First-principles data

ZnAl₂O₄ spinel / DFT-r2SCAN / mean electron effective mass 0.37 m_e
YLuCl₆, 2D form, in-plane εxx = εyy = +1.5% / DFT-PBE / ionization energy 8.36 eV
Heusler LiAg₂In / DFT-PBE / volume 18.3 Å³/atom; vs measured: volume 17.72 Å³/atom (diffraction)
Zn2SnGeN4 [Pc] / DFT-PBEsol / mean electron effective mass 0.09 m_e
BaNiIn₄ [Pmma] / DFT-PBE / volume 26.1 Å³/atom
hexagonal-diamond Ge [P6₃/mmc], +2.4% [11-20]/[0001] shear strain / AM05 / lowest optical phonon at the zone centre (negative if imaginary) 44.16 cm⁻¹
TaNbCN [P31m] / DFT-PBEsol / volume 11.0 Å³/atom
SnGeTe₂ [P2₁/m] / rev-vdW-DF2 / formation energy -0.18 eV/atom
TaGeSi [Fdd2], under uniaxial strain of +0.5% in the [100] direction / PET-OMat-S (machine-learned potential) / volume 15.6 Å³/atom
WMo₃Se₂Te₆ [P3m1], under uniaxial strain of -1.5% in the [1-100] direction / rev-vdW-DF2 / volume 23.9 Å³/atom
GaS, sheet, -0.8% uniaxial strain along a shortest lattice vector / DFT-PBEsol / mean distance to the nearest neighbour 2.326 Å / height between the outermost atoms 4.616 Å / shortest distance from Ga to its first shell of neighbours 2.326 Å / longest distance from Ga to its first shell of neighbours 2.433 Å / transverse strain in the plane 0.218 %
Co₃Pd₂Ni₃ [Pm] / EAM (force field) / volume 12.2 Å³/atom
corundum-type Rh₂O₃, ε_biax = +0.8% in the (0001) plane / SevenNet-0+D3(BJ) (machine-learned potential) / volume 10.9 Å³/atom
NaLiTa₂O₆ [Pmm2] / DFT-PBEsol / mean electron effective mass 0.46 m_e
GeSi3 [P21/m] / GFN1-xTB (tight binding) / volume 22.5 Å³/atom
SiCO₄ [Cmmm] / HSE06@PBE / computed smallest direct gap 4.525 eV
CoMn [R-3m] / WC (remark: doubtful) / density of states within about 0.2 eV of the Fermi level 1.665 states/eV per atom / largest spin moment on one atom 0.064 μB
Pb2AsTaO6 [Amm2] / HSE06@PBE / computed smallest direct gap 2.336 eV
rutile SnO₂ / DFT-PBE / lowest optical phonon at the zone centre (negative if imaginary) 110.1 cm⁻¹
BiSbSe2I2 [P21/m] / PBE+D3 / formation energy -0.51 eV/atom
Ti₃Nb₂C₂N₃ [R3m] / MACE-MPA-0 (machine-learned potential) / formation energy -1.17 eV/atom
VNbO₄ [P-4m2], constrained to the AlNbO₄ lattice / DFT-PBE / net magnetic moment 0.33 μB/atom
InGaCuO₄ [R3m] / DFT-PBEsol / density 6.392 g/cm³ / mean distance to the nearest neighbour 1.972 Å / lattice constant a 3.381 Å / lattice constant c 24.58 Å / mean distance from the Cu site to its 4 nearest neighbours 1.972 Å
Nb₃V₂CN₄ [Amm2], ε_biax = +3% in the (010) plane / DFT-r2SCAN / lattice constant a 2.875 Å / lattice constant b 2.855 Å / lattice constant c 25.69 Å / density 7.066 g/cm³ / mean distance to the nearest neighbour 2.195 Å / shortest distance from Nb to its first shell of neighbours 2.206 Å
HfZrGe₂ [Cmmm], pressure: 5 GPa / DFT (LDA) / density of states within about 0.2 eV of the Fermi level 0.407 states/eV per atom / mean Fermi velocity 4.497 10⁵ m/s
SiSn [P6₃mc] / DFT-r2SCAN / formation energy 0.16 eV/atom
Zn₆SSe₅ [P3m1] / HSEsol / computed band gap 2.45 eV
PdNiAs [P-62m] / AM05 / density of states within about 0.2 eV of the Fermi level 0.646 states/eV per atom
Mn3Ni2AgP3 [Amm2], +1.6% biaxial strain in the (001) plane / DFT (LDA) / density of states within about 0.2 eV of the Fermi level 0.670 states/eV per atom / spin polarisation near the Fermi level -37.75 % / largest spin moment on one atom 2.238 μB
rhombohedral perovskite LaGaO₃, under uniaxial strain of +1.5% in the [0001] direction / DFT-PBE / computed smallest direct gap 3.465 eV; vs measured: unstrained LaGaO3 (orthorhombic perovskite, Pnma): band gap 4.4 eV
Sc₂In₂GaN₅ [R3m] / PET-OMat-S (machine-learned potential) / volume 11.8 Å³/atom
CdZrO₂Br₂ [P4mm], pressure: 2 GPa / DFT (LDA) / hole mass (harmonic mean over directions) 1.510 m_e